Simulation summary

formula  space group  system  theory  remark  result  observed
ordered Mg$_{0.25}$Cd$_{0.75}$S  R3m  (10$\bar{1}$0) in-plane biaxial strain of -4.5%, no out-of-plane cell relaxation  PET-OMAD-S (machine-learned potential)  without LO-TO splitting  top optical phonon 406 cm⁻¹  -
AuNiIn  F-43m  on the lattice of AuAgIn  r²SCAN  doubtful  spin polarisation near the Fermi level -40.88 %  -
strontium acetylide-I  -  (100) in-plane biaxial strain of +1%, no out-of-plane cell relaxation  LDA  -  energy relative to the unstrained cell 1.481 meV/atom; mean in-plane stress, positive in tension 1.645 GPa  -
TaNO  I41md  -  GGA-PBEsol  without LO-TO splitting  top optical phonon 782 cm⁻¹  TaNO (P21/c): highest zone-centre phonon 835 cm⁻¹ (powder, Raman at ambient conditions)
BiF3  Cmcm  -  rVV10  without LO-TO splitting  top optical phonon 410 cm⁻¹  -
TiRu$_2$RhAl$_2$  Cmmm  -  r²SCAN  -  lattice constant a 4.272 Å; lattice constant b 12.60 Å; lattice constant c 3.040 Å; density 8.255 g/cm³; mean distance to the nearest neighbour 2.589 Å; shortest distance from Ru to its first shell of neighbours 2.584 Å  -
BaFeTeO6  P312  -  r²SCAN  -  largest spin moment on one atom 3.419 μB  -
MgHg$_6$Te$_7$  R3m  -  TPSS  doubtful: it includes the strain energy of another functional's geometry  energy of formation -0.23 eV per atom  -
Hf$_3$NbNi$_2$  Fmm2  -  r²SCAN  -  energy of formation -0.29 eV per atom  -
Rb4AuICl2  P2/m  -  SOGGA  -  hole mass (harmonic mean over directions) 1.914 m_e  -
BaCaMg  I4mm  under biaxial strain of +1% in the (110) plane  HSE  without LO-TO splitting  top optical phonon 176 cm⁻¹  -
HfNbCu  P4/nmm  -  GGA-PBEsol  -  energy of formation -0.10 eV per atom  -
W$_2$IrCo  Pmmm  -  r²SCAN  -  energy of formation -0.03 eV per atom  -
Nb$_6$Cd$_3$Ag  Amm2  -  HSE  -  calculated band gap 0.00 eV  -
YMnIr$_2$Al  I$\bar{4}$m2  -  HSEsol  not the ground state  net moment 0.85 μB per atom  -
K$_5$CuO$_4$  C2/m  -  evGW@r²SCAN  -  calculated band gap 2.98 eV  -
CaMgGe  F$\bar{4}$3m  -  PET-OMAD-S (machine-learned potential)  -  longitudinal speed of sound in a polycrystal 5.202 km/s; transverse speed of sound in a polycrystal 2.979 km/s; elastic Debye temperature 335.8 K  -
Ni$_2$SnPbO$_6$  R3  -  HISS  -  volume 11.3 Å³ per atom  -
LaRu$_2$SiAs  I4mm  4 GPa  r²SCAN+SOC  -  density of states within about 0.2 eV of the Fermi level 0.415 states/eV per atom  -
MoPd$_4$  R$\bar{3}$m  -  HSE  -  energy of formation -0.04 eV per atom  -
nickel (Ni)  Pm$\bar{3}$n  -  GGA-PBEsol  without LO-TO splitting  top optical phonon 408 cm⁻¹  -
AgPd  P4/mmm  3/3 SL  GGA-PBEsol  -  volume 15.5 Å³ per atom  -
LaPd$_4$Au  Cmmm  -  r²SCAN  -  volume 18.9 Å³ per atom  -
lead disulfide (PbS$_2$)  I4/mcm  uniaxial [100] strain of +1.2%  PET-OMAD-S (machine-learned potential)  -  volume 23.0 Å³ per atom  -